Calculated properties

Task: estimate the optB88-vdW result for vanadium-site Mo in V2ZrB2 [I4/mmm] (1/10 substitution).
Answer: density of states within about 0.4 eV of the Fermi energy 0.486 states/eV per atom

Task: estimate the r2SCAN meta-GGA result for Ta substituting for Hf (site 1 of 2) in Hf2TiNbSi8 [Pm] (1 in 4).
Answer: unit-cell parameter a 7.165 Å, lattice constant b 3.605 Å, c 7.283 Å, mean dopant-site bond length (CN = 10) 2.742 Å and change in average atomic volume -1.090 %

Q: What does DFT (PBEsol) give for Zn-site Al in GaZn2Ir2 [P4/mbm] (1/12 substitution)?
A: The substitution energy E_sub is -0.8 eV.

Q: What does HSE06 hybrid DFT give for the TlHgKTe (110) surface [F-43m] (d_slab = 11.3 Å) (remark: doubtful: the cells may differ in a second way, such as a distortion that only some of them made, so their differences needn't come from the stated change)?
A: The specific surface energy is 0.1 J/m^2.

Q: What does DFT (PBEsol) give for Ge-site Al in Rh5Mg2B2Ge [P4/mbm] (1/4 substitution)?
A: The substitution energy E_sub is -0.7 eV.

Task: estimate the rMS-RPBEl result for a neutral C interstitial in Hf4GeC2S [P-6m2] (supercell of 32 atoms).
Answer: density of states within about 0.4 eV of the Fermi energy 0.247 states/eV per atom

Task: estimate the v2-sregTM result for BaY2O2 [I4/mmm].
Answer: density of states within about 0.2 eV of the Fermi energy 0.598 states/eV per atom

Task: estimate the r2SCAN meta-GGA result for Y2Ti2Ga2B [C2/m].
Answer: cell volume per atom 20 Å³/atom

Task: estimate the DFT (PBEsol) result for the AlCo (11-20) surface [P3m1] (d_slab = 5.3 Å).
Answer: net magnetic moment μ 0.6 Bohr magnetons per atom

Q: What does DFT (PBEsol) give for a neutral F-site vacancy in CrBiF6 [R-3] (supercell of 32 atoms)?
A: The avg. 1NN radial relaxation around the defect (+ outward, − inward) is -0.026 Å and the displacement d_max of the most displaced host atom is 0.391 Å.

Q: What does HSE06 hybrid DFT give for Cu-site Al in Cu2SiTe4 [P-42m] (1/8 substitution) (remark: doubtful: the cells may differ in a second way, such as a distortion that only some of them made, so their differences needn't come from the stated change)?
A: The substitution energy E_sub is -1.8 eV.

Q: What does HSE06 hybrid DFT give for Ru-site Ni in Ga3Ru2Mg3 [P-62m] (1/6 substitution)?
A: The substitution energy E_sub is 0.2 eV.

Q: What does PBEsol+SOC give for the Ni2Co (001) surface [Immm] (d_slab = 3.7 Å)?
A: The net magnetic moment μ is 1.1 Bohr magnetons per atom.

Q: What does MS-B86bl give for Mo substituting for Ca in CaSnO3 [R-3] (1 in 8) (remark: doubtful: the moment doesn't fit the electron count, so bands are partly filled on this k-mesh)?
A: The theoretical largest spacing between adjacent energy levels near the Fermi level is 2.116 eV and the theoretical energy separation between the highest filled and lowest empty states is 0.000 eV.
In the lab, undoped CaSnO3 (R-3) shows a band gap of 4.4 eV (powder, optical absorption).

Q: What does DFT-LDA give for the (110) surface of MnFeAl2 [Fm-3m] (4.1 Å film)?
A: The density of states within about 0.2 eV of the Fermi energy is 0.707 states/eV per atom, the degree of spin polarisation around EF is -27.19 % and the maximum local spin moment is 3.118 Bohr magnetons.

Q: What does r2SCAN meta-GGA give for Al-site Ge in AlCoY2 [P4/mmm] (1/8 substitution)?
A: The substitution energy E_sub is -0.7 eV.

Task: estimate the HSE06 hybrid DFT result for a neutral Se-site vacancy in Bi2Sc3Se [C2/m] (36 atoms per supercell, pure elements as reference) (remark: doubtful: it includes the strain energy of another functional's geometry).
Answer: defect formation energy 4.5 eV

Q: What does r²SCAN+rVV10 give for a neutral Pd-site vacancy in Pd3CdO4 [Pm-3n] (32 atoms per supercell, pure elements as reference)?
A: The defect formation energy is 1.5 eV.

Task: estimate the MACE-MPA-0 (machine-learned potential) result for Ti-site Mo in In2Cu4MnTi [P4/mmm] (1/4 substitution).
Answer: substitution energy E_sub 1.7 eV

Q: What does HISS give for the ZnPt2Rh (10-10) surface [R-3m] (d_slab = 7.9 Å)?
A: The density of states within about 0.2 eV of the Fermi energy is 0.334 states/eV per atom and the maximum local spin moment is 1.633 Bohr magnetons.

Q: What does BEEF-vdW give for the (001) surface of Li2AuSn2 [I41/amd] (19.6 Å film) (remark: doubtful: it includes the strain energy of another functional's geometry)?
A: The specific surface energy is 0.9 J/m^2.

Task: estimate the CAM-B3LYP result for H2MnAsO5 [C2/c] (remark: not the ground state).
Answer: theoretical largest spacing between adjacent energy levels near the Fermi level 6.570 eV, theoretical energy separation between the highest filled and lowest empty states 6.570 eV and maximum local spin moment 3.458 Bohr magnetons

Q: What does DFT (PBEsol) give for the Zn3Se2Te (100) surface [I-4m2] (d_slab = 4.1 Å)?
A: The EA is 3.3 eV.

Q: What does r2SCAN meta-GGA give for W3Si5C8 [Pm] (remark: doubtful: the cell's symmetry or starting geometry may have kept it from a lower structure)?
A: The density of states within about 0.4 eV of the Fermi energy is 0.332 states/eV per atom.